{"formula": "CrCoGe", "sg": "P63/mmc, hexagonal", "case": "pair: Co Cr", "xc": "a learned potential", "lowest energy to swap two atoms with a machine-learned force field (MLFF-optimized cells, not reoptimized by DFT) [eV]": 0.53, "lowest alternative site-ordering energy with the crystal as zero, by MLIP on cells optimised with the MLIP and not DFT (smallest cells, or any cell when clearly below zero) [meV atom⁻¹]": 61}
{"formula": "CdZn4O5(010)", "sg": "Cmc21, orthorhombic", "xc": "DFT (r2SCAN)", "surface formation energy [J/m2]": 1.04}
{"formula": "Zr2ZnN", "sg": "Cmcm", "case": "gap: HSE06", "xc": "Meep, on r2SCAN", "mask-induced best-focus difference between two pitches [nm]": 5.6, "image contrast of the mask's dense lines [%]": 95.8}
{"formula": "TbGa3(10-11)", "sg": "P63/mmc, hexagonal", "xc": "DFT (r2SCAN)", "workfunction [eV]": 4.14}
{"formula": "Sr5Sn2As6", "sg": "Pbam, orthorhombic", "case": "temperature: 300, mass of: Sr, mass: 40.1", "xc": "Boltzmann equation in r2SCAN+rVV10, with Sr's mass set to 40.1", "coherence fraction κ_C/(κ_P + κ_C) at 300 K from r2SCAN BTE calculations with one element's mass modified [%]": 9.25, "four-phonon scattering fraction for heat-carrying modes at 300 K from the Boltzmann transport equation with r2SCAN and an altered atomic mass for one element [%]": 4.9, "Λ_50 at 300 K (phonon BTE, r2SCAN, mass of one element changed) [nm]": 20.9, "κ_ph,a (300 K, r2SCAN BTE, modified mass for one atomic species) [W/m·K]": 1.53, "r2SCAN lattice thermal conductivity κ_lat in the b direction at 300 K from the Boltzmann transport equation with one element's mass altered [W/m·K]": 1.48, "κ_L along c at 300 K (r2SCAN BTE, mass of one atomic species changed) [W/m·K]": 3.41}
{"formula": "SmMnSi2(150)", "sg": "Cmcm, orthorhombic", "xc": "DFT (r2SCAN)", "workfunction [eV]": 3.81}
{"formula": "Mg2CdZn2Te5", "sg": "C2", "case": "temperature: 300", "xc": "Boltzmann equation in r2SCAN+rVV10", "average κ_L at 300 K (BTE, r2SCAN) [W/m·K]": 6.35, "lowest directional κ_L at 300 K (r2SCAN+vdW) [W/m·K]": 6.08, "κ_L,max/κ_L,min (r2SCAN+vdW, 300 K)": 1.09, "r2SCAN+vdW average phonon linewidth-to-frequency ratio at 300 K [%]": 1.1, "relative coherence contribution to the lattice thermal conductivity at 300 K (BTE, r2SCAN) [%]": 1.14}
{"formula": "Zr2WSi2", "sg": "P4/mbm, tetragonal", "xc": "the Boltzmann equation for a metal (on r2SCAN's electron-phonon coupling, with PBEsol's spin-orbit correction)", "electron mean free path λ (300 K) [nm]": 8.0, "electron-phonon resistivity ρ_e-ph at T = 300 K [uOhm cm]": 57.73, "electrical resistivity of a square nanowire 8 nm wide at 300 K (r2SCAN, with any SOC correction) [uOhm cm]": 109.4, "electron transport relaxation time τ_tr at 300 K (Drude model, r2SCAN, incl. any SOC correction) [fs]": 19.9, "ratio of worst-direction to best-direction resistivity in r2SCAN, after any SOC correction": 1.22, "lowest principal value of ρ_e-ph at 300 K from r2SCAN with any correction for spin-orbit interaction [uOhm cm]": 54.27}
{"formula": "InSbS3", "sg": "Pnma, orthorhombic", "xc": "r2SCAN+rVV10", "theoretical density [g/cc]": 4.67, "formation energy ΔE_cp relative to the most competing phases [meV atom⁻¹]": -11, "E_coh [eV/atom]": 3.49}
{"formula": "Y3MgIn2", "sg": "Cmmm, orthorhombic", "xc": "DFT (r2SCAN)", "redness minus yellowness (a* − b*)": -1.5}
{"formula": "CaHf3N4", "sg": "R-3m, rhombohedral", "xc": "DFT (r2SCAN)", "V/N [Å³ per atom]": 12.2}
{"formula": "ZnIn2Se4", "sg": "P-3m1", "xc": "Boltzmann equation in r2SCAN+rVV10", "relative coherence contribution to the lattice thermal conductivity at 300 K (BTE, r2SCAN) [%]": 3.11, "anisotropy factor κ_lat(max)/κ_lat(min) at T = 300 K from the BTE with the r2SCAN meta-GGA": 6.91, "lowest directional κ_L at 300 K (r2SCAN+vdW) [W/m·K]": 0.71, "r2SCAN+vdW average phonon linewidth-to-frequency ratio at 300 K [%]": 3.4, "average κ_L at 300 K (BTE, r2SCAN) [W/m·K]": 3.50}
{"formula": "Rh5Sn", "sg": "Cmmm", "xc": "DFT (r2SCAN)", "theoretical density [g/cc]": 11.96, "formation energy ΔE_cp relative to the most competing phases [meV atom⁻¹]": 36, "E_coh [eV/atom]": 5.21, "total DOS at the Fermi energy [per eV per atom]": 1.13}
{"formula": "Mg2InTaO6", "sg": "R3", "xc": "r2SCAN+rVV10", "theoretical density [g/cc]": 6.58, "formation energy ΔE_cp relative to the most competing phases [meV atom⁻¹]": 19, "E_coh [eV/atom]": 5.99}
{"formula": "ThZnAsN", "sg": "P4/nmm, tetragonal", "xc": "DFT (r2SCAN)", "formation energy [eV/atom]": -1.32}
{"formula": "orthorhombic Ni3Sn2(011)", "case": "without spin polarization", "xc": "DFT (r2SCAN)", "surface formation energy [J/m2]": 1.38}
{"formula": "Na3ScBr6", "sg": "P-31c, trigonal", "xc": "hybrid DFT (HSE06)", "calculated band gap [eV]": 4.87}
{"formula": "Ba4Mg", "sg": "I4/mmm", "xc": "r2SCAN+rVV10", "G-modulus [GPa]": 7, "modulus of elasticity in tension [GPa]": 17}
{"formula": "BiScO3", "sg": "R3c", "xc": "DFT (r2SCAN)", "magnetization M [Bohr magnetons per atom]": 0.00}
{"formula": "CuZn2AlS4", "sg": "I-4", "case": "(102) surface", "xc": "DFT (r2SCAN)", "surface formation energy [J/m2]": 0.62}
{"formula": "TbOsGa3", "sg": "Pm-3m, cubic", "xc": "DFT (r2SCAN)", "V/N [Å³ per atom]": 17.4, "measured": "volume 17.54 Å³/atom (diffraction)"}
{"formula": "BeCdGe2P4", "sg": "I-4, tetragonal", "xc": "AMSET without the carriers' screening of phonons (r2SCAN's bands fitted to HSE06's, with spin-orbit coupling)", "fraction of hole scattering due to polar phonons in the pure crystal at 600 K [%]": 88, "thermoelectric power factor (PF) anisotropy ratio, best/worst axis, with hole doping optimized for the best axis (AMSET, T = 600 K)": 1.1, "p-type PF_max (AMSET, best axis, 600 K) [μW/(cm K²)]": 45.7, "hole conductivity σ_p from AMSET (10¹⁹ holes/cm³, 600 K) [S/cm]": 111, "μ_p from AMSET at 600 K and 10¹⁹ holes/cm³ [cm²/Vs]": 69}
{"formula": "Zr3AlC4", "sg": "Pm-3m", "xc": "DFT (r2SCAN)", "V/N [Å³ per atom]": 12.5}
{"formula": "Ho3Pt4Al7", "sg": "C2/m, monoclinic", "xc": "DFT (r2SCAN)", "hyperbolic bandwidth [eV]": 0.00, "metric chroma (C*)": 6, "lightness L*": 82, "a*": -1, "color coordinate b*": 6, "smallest principal plasma frequency ħω_p [eV]": 2.46}